Computed values

| Compound | Space group | Case | experiment | Method | Result |
|---|---|---|---|---|---|
| hexagonal MnBe2 | P6_3/mmc, no. 194 | - | - | r²SCAN | energy gain of the most stable spin configuration, collinear or otherwise, over ferromagnetic alignment 226 meV per magnetic atom |
| tetragonal Ba3Hf2O7 | I4/mmm, no. 139 | - | - | HSE06+D3 | formation energy -3.46 eV atom⁻¹ |
| monoclinic MoO2 | P2_1/c, no. 14 | NSP calculation | MoO2 (P21/c): volume = 10.96 Å³/atom (diffraction) | r2SCAN+U | volume 11.0 Å^3/atom |
| tetragonal LuAcO3 | I4/mcm, no. 140 | - | - | HSE06 | volume 15.2 Å^3/atom |